Simulation summary

Formula; Space group; Case; Theory; Mean atomic volume [Å³ per atom]; lab value
ordered Sn0.125Ge0.875; No. 156; -; PBEsol; 24.3; -
spinel copper(II) gallate; -; -; PET-OMat-S (machine-learned potential); 10.8; -
FeCo4; C2/m; +1% uniaxial strain along [100]; PET-OMat-S (machine-learned potential); 11.1; -
hafnium tungsten titanium oxide (Hf2WTiO8); No. 6; -; PBEsol; 11.6; -
intermetallic Na2InSn; No. 194; -; PBE+D3(BJ); 28.5; -
cubic perovskite barium plumbate; -; -; LDA; 15.6; BaPbO3 (C2/m): volume = 15.47 Å³/atom (diffraction)
TiMoSi4; Amm2; +1.6% uniaxial strain along [100]; PBEsol; 13.8; -
Zr2CO; No. 194; -; PBEsol; 12.5; -
Zn3S2Se; No. 119; -; PBE+D3(BJ); 20.6; -
Cd5Hg3Te8; Cm; -; Stillinger-Weber (force field); 33.9; -
intermetallic NiPd; No. 187; -; PET-OMat-S (machine-learned potential); 13.3; -
niobium diarsenide; No. 12; -; PBEsol; 17.7; volume = 18.01 Å³/atom (295 K, diffraction)
tin zinc oxide (Sn3ZnO4); No. 160; pressure: 0.5 GPa; LDA; 15.9; -
Ga3PAsSb; No. 156; -; PBEsol; 23.6; -
ZrSi2-type titanium digermanide; -; -; optB88-vdW; 17.0; TiGe2 (Fddd): volume = 15.97 Å³/atom (diffraction)
ordered Si0.5Ge0.25Sn0.25; No. 156; -; r2SCAN; 24.2; -